Calculated properties

Ga at the Ge position in Co4GeSi3 in R3, #146 (1 out of 4) was studied in DFT (PBE) (remark: doubtful), where its net spin magnetisation per cell equals 0.442 Bohr magnetons and its maximum local spin moment equals 0.043 Bohr magnetons.

cubic perovskite yttrium orthoaluminate was studied in HSE06 hybrid DFT, where its theoretical bandgap energy equals 4.41 eV.

Within DFT (PBE), Zr at the Nb position in A15 niobium-germanium (1 out of 24) is found to have a substitution energy E_sub of 0.15 eV.

Within DFT (PBE), the (010) surface of TaNbO5 in P21/m (5.8 Å film) is found to have an ionization potential (IP) of 6.19 eV.

Within DFT (PBE), InHg3(100) surface in Pmmn, #59 (11.4 Å thick film) is found to have a mean nearest-neighbour (NN) spacing of 3.274 Å, a slab thickness d between the centres of the outermost atoms of 8.908 Å and a minimum interatomic distance of 3.242 Å.

The (10-10) surface of KAlMo2O8 in P-3m1 (9.7 Å film) was studied in r2SCAN meta-GGA, where its mean nearest-neighbour (NN) spacing equals 1.809 Å, its slab thickness d between the centres of the outermost atoms equals 11.19 Å and its minimum interatomic distance equals 1.673 Å.

Within r2SCAN meta-GGA, a neutral missing S atom in B1 barium sulfide (periodic cell with 32 atoms) (remark: doubtful: the moment doesn't fit the electron count, so bands are partly filled on this k-mesh) is found to have a net spin magnetisation per cell of 0.756 Bohr magnetons and a maximum local spin moment of 0.011 Bohr magnetons.

Within rVV10, Bi at the Te position in zinc-blende cadmium telluride in F-43m, #216 (1 out of 16) is found to have a theoretical largest spacing between adjacent energy levels near the Fermi level of 0.309 eV and a theoretical E_LUMO − E_HOMO of 0.000 eV. When undoped CdTe (zinc blende, F-43m) is measured, the band gap is 1.5 eV.

Within r²SCAN+rVV10, a two-dimensional (2D) nanosheet of 2H-tungsten disulfide (2 monolayers) is found to have a theoretical bandgap energy of 1.57 eV. In the lab, WS2 (2H, P63/mmc) shows an optical gap of 1.99 eV (monolayer, film, photoluminescence).

Within DFT-LDA, the (001) facet of molybdenum tetraphosphide (MoP4) in C2/c, #15 (10.8 Å thick film) is found to have a vacuum work function of 5.10 eV.

Within DFT-LDA, Ge at the Al position (site 3 of 5) in Al5GaAs4Sb2 in P1, #1 (1 out of 10) (remark: doubtful: it includes the strain energy of another functional's geometry) is found to have a substitution energy E_sub of 1.50 eV.

The (111) surface of Cu2O in Pn-3m (5.0 Å film) was studied in HSE06 hybrid DFT, where its theoretical bandgap energy equals 2.03 eV. Experimentally, bulk Cu2O (cuprite, Pn-3m) has a band gap of 2.17 eV (single crystal, 1.2 K, optical absorption).

Within PBE+D3(BJ), a neutral S-on-Te antisite defect (9-fold site) in PdPtTe2S2 in Pm, #6 (periodic cell with 24 atoms) is found to have a DOS near EF (about ±0.4 eV) of 0.337 states/eV per atom.

A two-dimensional (2D) nanosheet of Sb4SSeTe4 in C2/m, #12 (2 monolayers) was studied in HSE06 hybrid DFT, where its ionization potential (IP) equals 4.93 eV.

CoCuAs4 in P-1 was studied in PW91 (remark: doubtful: it includes the strain energy of another functional's geometry), where its enthalpy of formation equals -0.08 eV/atom.

Within DFT (PBE), a neutral missing Ga atom in GaIn3N4 in Pm, #6 (32-atom simulation cell, with respect to the elemental phases) is found to have a formation enthalpy of 6.64 eV.

GaIn3Cd2S8 in C2, #5 was studied in PBE0, where its theoretical bandgap energy equals 2.72 eV.

Within r2SCAN meta-GGA, a neutral missing Ge atom (next to 1 Ge and 3 Sn) in SnGe in P-3m1, #164 (periodic cell with 32 atoms) is found to have a DOS near EF (about ±0.4 eV) of 0.164 states/eV per atom.

Within DFT (PBE), a neutral missing Hf atom in monoclinic hafnium oxide (periodic cell with 24 atoms) is found to have a net spin magnetisation per cell of 4 Bohr magnetons and a maximum local spin moment of 0.773 Bohr magnetons.

alpha-cobalt was studied in DFT (PBE), where its magnetic moment per atom equals 1.60 μB per atom. As measured, it has a saturation moment per atom of 1.72 μB (extrapolated to 0 K).

Within DFT (PBEsol), Zn at the Al position in 211 MAX phase vanadium aluminum carbide (12.5% Zn doping) is found to have a DOS near EF (about ±0.4 eV) of 0.552 states/eV per atom.

Within PBE+D3(BJ), EuGe2-type barium disilicide is found to have a DOS near EF (about ±0.4 eV) of 0.265 states/eV per atom.

Within DFT (PBE), Pb at the Ga position in zinc-blende gallium antimonide (1 out of 16) is found to have a lattice parameter a of 6.264 Å, an avg. dopant–NN distance (4 neighbors) of 2.946 Å and a relative change in volume per atom of 2.593 %.

Within DFT (PBE), rutile vanadium dioxide(001) surface (7.1 Å thick film) is found to have a vacuum work function of 4.83 eV. As measured, VO2 (P21/c) has a work function of 4.81 eV.

Within AM05, O at the N position (site 2 of 8) in Ge2SiN4 in Pm, #6 (12.5% O doping) is found to have a net spin magnetisation per cell of 0.955 Bohr magnetons and a maximum local spin moment of 0.302 Bohr magnetons.

Within PBE+D3(BJ), TaW2ReSe8 in Pmm2 is found to have a lattice parameter a of 3.329 Å, a lattice parameter b of 12.46 Å and a c of 5.732 Å.

Within HSE06@PBE, gamma-aluminum hydride(001) surface (8.6 Å thick film) is found to have a theoretical bandgap energy of 3.31 eV. As measured, bulk AlH3 (R-3c) has an optical gap of 3.72 eV (powder, UV-vis diffuse reflectance absorption edge).

The (110) surface of MoCoSi in F-43m (9.8 Å film) was studied in DFT (PBE), where its magnetic moment per atom equals 0.01 μB per atom.

Within DFT-LDA, Zr at the Hf position in a sheet of SnGeHf2O6 (1 out of 6) (remark: doubtful) is found to have an ionization potential (IP) of 6.13 eV.

Within DFT (PBE), fluorite-type LuH2 in Fm-3m is found to have a volume of 10.5 A^3/atom. When LuH2 (Fm-3m) is measured, the volume is 10.62 Å³/atom (diffraction).

Within DFT (PBE), Ga3PAs2 in Imm2, #44 is found to have an enthalpy of formation of -0.39 eV/atom.

A two-dimensional (2D) nanosheet of Ni2P2As3F3 in Cm, #8 (1L) was studied in rev-vdW-DF2, where its mean nearest-neighbour (NN) spacing equals 1.993 Å, its separation of the outermost nuclei along the surface normal equals 3.741 Å, its lattice parameter a equals 6.214 Å and its lattice parameter b equals 9.591 Å.